Within WC, MoSi2 [Pnma] is found to have a calculated VBM–CBM gap of 0.00 eV. Within GGA-PBEsol, HfZrSbAs(11-20) surface [#187] (d_slab = 7.7 Å) is found to have a calculated VBM–CBM gap of 0.00 eV. Within r²SCAN, CsPb2Cl5(100) surface [#71] (d_slab = 8.7 Å) is found to have a calculated VBM–CBM gap of 3.76 eV. As measured, bulk CsPb2Cl5 (I4/mcm) has an optical gap of 4.46 eV (powder, diffuse reflectance onset). Fe4ZnGa(010) surface [#12] (d_slab = 4.0 Å) was studied in HSE, where its calculated VBM–CBM gap equals 0.00 eV. AlAsO4 [#65] was studied in HSE12, where its calculated VBM–CBM gap equals 4.15 eV. KCO [I4/mmm] was studied in SCAN, where its calculated VBM–CBM gap equals 2.68 eV. Within r²SCAN+D3(BJ), a sheet of NbMo2Se4Te2 [Cm] (2 layers) is found to have a calculated VBM–CBM gap of 0.00 eV. Zr3CoNi2Al3(10-10) surface [#189] (d_slab = 17.6 Å) was studied in r²SCAN, where its calculated VBM–CBM gap equals 0.00 eV.